According to HSEsol, tetragonal ordered Hf₀.₇₅Ti₀.₂₅O₂ (P-4m2) has a theoretical lowest direct bandgap of 3.784 eV.
At the DFT-LDA level, trigonal MgCd₃Zn₂O₆ (P3m1) (remark: doubtful: it includes the strain energy of another functional's geometry) shows a ΔEf of -1.48 eV per atom.
At the MACE-MPA-0 (machine-learned potential) level, orthorhombic ordered Hf₀.₇₅Zr₀.₂₅O₂ (Cmmm) (under 7.5 GPa pressure) shows an average volume per atom of 10.7 A^3/atom.
According to r²SCAN, monoclinic TiHf₂NbC₄ (C2/m) (-1.6% equibiaxial strain in (100)) has an average volume per atom of 11.3 A^3/atom.
At the GGA-PBEsol level, rhombohedral SrPtZnGa (R3m) shows a unit-cell parameter a of 4.379 Å, a cell parameter along the c axis of 16.08 Å, a ρ of 7.796 g cm⁻³ and a mean NN distance of 2.695 Å.
At the PET-OMAD-S (machine-learned potential) level, GaInAsBi (R3m) shows a ΔEf of -0.07 eV per atom.
At the AM05 level, Sn2Ge3SiN8 (Pm) shows a theoretical band gap of 1.15 eV.
At the GGA-PBEsol level, tetragonal Ag₂Mn₂AsSb (P4mm) shows a net spin moment of 0.03 μB per atom.
As measured, YNbO4 (C2/c) has a band gap of 4.1 eV (powder, absorption edge and luminescence excitation). At the GGA-PBE level, orthorhombic yttrium niobate (Cmmm) shows a theoretical band gap of 2.28 eV.
According to r²SCAN+rVV10, trigonal B₂NP (P-3m1) has an average DOS within approximately ±0.2 eV of the Fermi level of 0.269 states/eV per atom and a mean Fermi speed of 10.27 10⁵ m/s.
According to optB88-vdW, monoclinic Ge₄SSe₂Te (Pm) has an average volume per atom of 26.0 A^3/atom.
According to PET-OMat-S (machine-learned potential), Zn3STe2 (P3m1) has a Voigt–Reuss–Hill shear modulus of 23.93 GPa, an isotropic Young's modulus in the Voigt–Reuss–Hill (VRH) scheme of 61.57 GPa, an elastic constant C11 of 84.68 GPa, an elastic constant C12 of 32.63 GPa, an elastic constant C13 of 25.27 GPa and an elastic constant C33 of 97.22 GPa.